Calculated properties

## ordered W$_{0.375}$Mo$_{0.625}$N (Cm, No. 8), +1% biaxial strain in the (001) plane
PBEsol results
near-Fermi-level density of states (DOS, window half-width ≈ 0.4 eV): 0.384 states/eV per atom
ΔE vs. the undeformed cell: 3.388 meV/atom
mean biaxial stress (tension positive): 5.239 GPa

## Bi$_{2}$Pt$_{2}$ZrSr (R3m, No. 160), +0.75% biaxial strain in the (0001) plane
r²SCAN+rVV10 results
near-Fermi-level density of states (DOS, window half-width ≈ 0.2 eV): 0.090 states/eV per atom

## Lu2TaNbO8 (Immm), +2.4% uniaxial strain along [001]
r2SCAN results
lattice constant a: 6.372 Å
lattice parameter b: 6.854 Å
c lattice constant: 7.200 Å
theoretical density: 7.940 g/cm³
average nearest-neighbour interatomic distance: 2.017 Å
shortest center-to-vertex distance in the Ta coordination polyhedron: 1.954 Å

## TaBa$_{2}$ScO$_{6}$ (Pmm2, No. 25)
HSE06 results
calculated lowest direct band-gap energy E$_{dir}$: 2.615 eV
experimental value: TaBa2ScO6 (Fm-3m): band gap = 4.66 eV (powder, diffuse reflectance)

## ordered In$_{0.5}$Ga$_{0.5}$ (R$\bar{3}$m, No. 166)
WC results
remark: doubtful: it includes the strain energy of another functional's geometry
energy per atom referenced to the C2/m structure: -1.14 meV/atom

## TiSnBa$_{2}$O$_{6}$ (Amm2, No. 38), +0.5% uniaxial strain along [001]
r2SCAN results
volume per atom: 13.7 Å^3/atom

## Sn$_{6}$Cu$_{5}$Au (P$\bar{3}$m1, No. 164)
SevenNet-l3i5 (machine-learned potential) results
lowest zone-center optical phonon frequency (negative if imaginary): 36.44 cm⁻¹

## ordered Ge$_{0.2}$Si$_{0.8}$C (I$\bar{4}$m2, No. 119)
GFN1-xTB (tight binding) results
K$_{0}$: 197 GPa

## GeS$_{2}$, nanosheet
HSE06 results
electron affinity: 3.90 eV

## ZrTaTi2Si4 (Cmmm), -1% uniaxial strain along [100]
PBEsol results
calculated E$_{g}$: 0.00 eV

## K5TeCl3 (P-62m)
LDA results
remark: doubtful
c lattice constant: 4.558 Å

## ferroelectric NbLiO$_{3}$
SCAN results
remark: doubtful
electron effective mass m*: 1.11 m_e

## ZnSnO$_{2}$ (Pm, No. 6)
PET-OMat-S+D3(BJ) (machine-learned potential) results
volume per atom: 14.9 Å^3/atom

## Ni$_{3}$Pt$_{3}$GeSi$_{5}$ (Pm, No. 6), +1.2% shear strain between [010] and [001]
vdW-DF-cx results
remark: doubtful
near-Fermi-level density of states (DOS, window half-width ≈ 0.4 eV): 0.265 states/eV per atom

## In4Ga4P5As3 (Cm), Cm order with 58% unlike pairs
r2SCAN results
calculated lowest direct band-gap energy E$_{dir}$: 0.679 eV

## In$_{3}$Sb (Pmm2, No. 25), -1.2% biaxial strain in the (100) plane
r2SCAN results
mean biaxial stress (tension positive): -0.814 GPa

## Mg4FeAlO7 (P63/mmc)
PBE+U results
net magnetic moment μ: 0.39 μB per atom

## ordered Bi$_{2}$SbTe$_{2.5}$Se$_{0.5}$ (P3m1, No. 156), +3% biaxial strain in the (0001) plane
HSE06+D3(BJ) results
calculated E$_{g}$: 0.00 eV

## GaScYN$_{3}$ (Imm2, No. 44)
rSCAN results
electron effective mass m*: 0.39 m_e

## ordered Ba$_{0.5}$Sr$_{0.5}$Hf$_{0.5}$Ti$_{0.5}$O$_{3}$ (Pmm2, No. 25)
LDA results
lowest zone-center optical phonon frequency (negative if imaginary): 70.94 cm⁻¹
orientationally averaged electronic relative permittivity ε$_{r}$,∞: 5.179
directionally averaged long-wavelength refractive index: 2.276

## Ta$_{2}$S$_{5}$ (Pmmn, No. 59)
r2SCAN results
electron effective mass m*: 0.76 m_e

## ScGa$_{3}$O$_{6}$ (Cm, No. 8), on the lattice of Ga3AlO6
PBE results
average nearest-neighbour interatomic distance: 1.861 Å
Sc-site bond length averaged over the 6 nearest neighbours: 2.068 Å

## Nb$_{2}$SrPbO$_{6}$ (P4/mmm, No. 123)
r2SCAN results
volume per atom: 13.3 Å^3/atom

## HfZrO4 (P-4m2)
SCAN results
ΔE$_{f}$: -3.85 eV/atom

## ordered Ga$_{0.875}$Al$_{0.125}$P (P$\bar{4}$m2, No. 115), on the lattice of Ga7AlAs8
PET-OMat-S (machine-learned potential) results
remark: without LO-TO splitting
highest phonon wavenumber at q = 0 (without LO–TO splitting): 393 cm⁻¹

## HfZr5C3N3 (Cm), on the lattice of HfTi5C3N3
PBEsol results
calculated E$_{g}$: 0.00 eV

## Ga3AlAs4 (Pmm2), +2% biaxial strain in the (100) plane, other dimensions held
PBEsol results
electron effective mass m*: 0.03 m_e

## Al$_{2}$LuLaO$_{6}$ (I$\bar{4}$2m, No. 121), +2% uniaxial strain along [110], other dimensions held
r²SCAN+rVV10 results
electron effective mass m*: 0.73 m_e

## Zn2HfPbO6 (R3)
SevenNet-0 (machine-learned potential) results
volume per atom: 12.3 Å^3/atom

## D019 SnV$_{3}$ (P6$_{3}$/mmc, No. 194)
PW91 results
near-Fermi-level density of states (DOS, window half-width ≈ 0.2 eV): 1.296 states/eV per atom

## quartz (SiO$_{2}$) (P3$_{2}$21, No. 154), at 5 GPa
PBE results
calculated E$_{g}$: 6.00 eV
experimental value: SiO2 (quartz, P3121) at ambient pressure: band gap = 9.0 eV (approximate)

## In$_{2}$CdMg$_{2}$SiO$_{8}$ (Cm, No. 8), -0.8% biaxial strain in the (001) plane
PBE results
remark: doubtful
directionally averaged hole effective mass (harmonic mean): 2.144 m_e